Simulation summary

When Au is calculated with LDA, the elastic constant C44 is 37.66 GPa, the Poisson's ratio (Hill average) is 0.439, the longitudinal speed of sound in a polycrystal is 3.408 km/s, the transverse speed of sound in a polycrystal is 1.127 km/s and the elastic Debye temperature is 149.8 K. When Au (Fm-3m) is measured, the C44 is 42 GPa (fcc), the Poisson's ratio is 0.42, the longitudinal speed of sound is 3.24 km/s (polycrystal, 295 K), the transverse speed of sound is 1200 m/s (293 K, hard drawn) and the Debye temperature is 165 K (compiled low-temperature limit).
When NaRhO2 (space group R3m) is calculated with r²SCAN, the volume is 11.0 Å³/atom. Experimentally, NaRhO2 (R-3m) has a volume of 10.75 Å³/atom (diffraction).
We ran PBEsol on Zr2AgZn (space group Pmm2) and found that its energy of formation is -0.15 eV/atom.
We ran DD-r2SCANH on Cs2MgTiTe4 (space group I-42m) and found that its calculated smallest direct gap is 2.777 eV.